DFT results

Formula	Symmetry	Functional	Result	experiment
CaVHO2	P4/mmm, No. 123	HSE06	computed smallest direct gap 2.34 eV; calculated density 3.91 g cm⁻³	-
KNiCrF6	P4mm	r2SCAN+U	computed smallest direct gap 2.46 eV	-
BaTi2N2Se2	Immm, No. 71	HSE06	computed smallest direct gap 0.78 eV; calculated density 5.43 g cm⁻³	-
Cs2HfCl6	P-3m1, No. 164	HSEsol	computed smallest direct gap 5.54 eV; calculated density 4.00 g cm⁻³; energy relative to competing phases 13 meV/atom	Cs2HfCl6 (Fm-3m): optical gap = 5.6 eV (powder, photoluminescence excitation maximum of the intrinsic 375 nm emission), density = 3.9 g/cm³ (single crystal)
NbOF3	I4	HSE06	computed smallest direct gap 5.82 eV	-
Pt6S5Br2	I-4m2	HSE06+D3	computed smallest direct gap 2.00 eV; calculated density 9.75 g cm⁻³; energy relative to competing phases 3 meV/atom	-
La2GeI2	P-3m1, No. 164	HSE06	computed smallest direct gap 0.74 eV; bandgap calculated with spin–orbit coupling (SOC) 0.55 eV	-
K2PdO2	Immm, No. 71	HSE06	computed smallest direct gap 3.52 eV	-